crystal	symmetry	case	theory	result	measured
NaClF6	R-3m	-	BEEF-vdW	theoretical minimum vertical band gap 3.021 eV	-
kawazulite (Bi₂Te₂Se)	-	+0.75% uniaxial strain along [1-100]	optB88-vdW	theoretical minimum vertical band gap 0.205 eV	unstrained Bi2Te2Se (kawazulite, rhombohedral tetradymite-type, R-3m): band gap 0.28 eV (295 K, infrared transmission)
SnC	P63/mmc	-	GW (G₀W₀@r2SCAN)	theoretical minimum vertical band gap 0.434 eV	-
Lu2 Nb1 O8 Ta1	P1̄, #2	-	B3PW91	theoretical minimum vertical band gap 5.637 eV	-
C₇H₈O₂Te	P1̄, #2	-	HISS+SOC	theoretical minimum vertical band gap 3.146 eV	-
HgZn3Se2Te2	Pmm2	-	HSE06	theoretical minimum vertical band gap 1.258 eV	-
Ba1 F1 Sc1 Te2	P4/mmm, #123	-	HSEsol	theoretical minimum vertical band gap 0.869 eV	-
lead tetroxide (Pb₃O₄)	P4₂/mbc, #135	-	GW (G₀W₀@r2SCAN)	theoretical minimum vertical band gap 2.310 eV	-
ordered Hg₀.₂₅Zn₀.₇₅S	P3m1, #156	+1% biaxial strain in the (0001) plane	GW (G₀W₀@r2SCAN)	theoretical minimum vertical band gap 1.932 eV	-
ordered Sc₀.₅Ga₀.₅N	P3m1, #156	at 3 GPa	HSE06	theoretical minimum vertical band gap 3.562 eV	-
S2 Sb1	C2/m, #12	started as C2/m	HSE06+D3(BJ)	theoretical minimum vertical band gap 2.093 eV	-
Au3 La3 Sb4	I4̄3d, #220	-	ωB97X	theoretical minimum vertical band gap 4.465 eV	smallest direct gap 0.7 eV (polycrystal, optical reflectivity)
Sb2AsS2	C2/m	-	HSE06+D3	theoretical minimum vertical band gap 0.825 eV	-
Rn	Im-3m	at 6 GPa	B1WC	theoretical minimum vertical band gap 5.532 eV	-
Sn4Pb2STe5	P3m1	+1.5% uniaxial strain along [11-20]	HSE06	theoretical minimum vertical band gap 0.577 eV	-
CBrN	P4/nmm	-	LDA	theoretical minimum vertical band gap 5.346 eV	-
CN6O	Pnma	+2.25% biaxial strain in the (001) plane	r2SCAN0	theoretical minimum vertical band gap 5.864 eV	-
Al3 As3 In1 Sb1	P3m1, #156	-	PBE0	theoretical minimum vertical band gap 1.718 eV	-
Ba2 Na2 O2 S4 U1	P1̄, #2	+3.6% uniaxial strain along [001], other dimensions held	DD-r2SCANH	theoretical minimum vertical band gap 3.378 eV	-
ordered GeS₀.₅Se₁.₅	Cm, #8	-	QSGW	theoretical minimum vertical band gap 3.328 eV	-
1T-Sc₂CCl₂	-	-	r2SCAN+SOC	theoretical minimum vertical band gap 1.451 eV	-
BaCaMo2O8	I-4	-	r2SCAN50	theoretical minimum vertical band gap 8.393 eV; optical transition energy (median) 12.84 eV	-
carbon bisulfide (CS₂)	Pnma, #62	-	HSE06+D3	theoretical minimum vertical band gap 4.328 eV; reciprocal of the direction-averaged inverse hole effective mass 2.136 m0	-
Cd3 S1 Sn1 Te3	P3m1, #156	-0.8% biaxial strain in the (11-20) plane	HSE06	theoretical minimum vertical band gap 1.829 eV; strain energy per atom 0.790 meV/atom; mean biaxial stress (tension positive) -0.380 GPa	-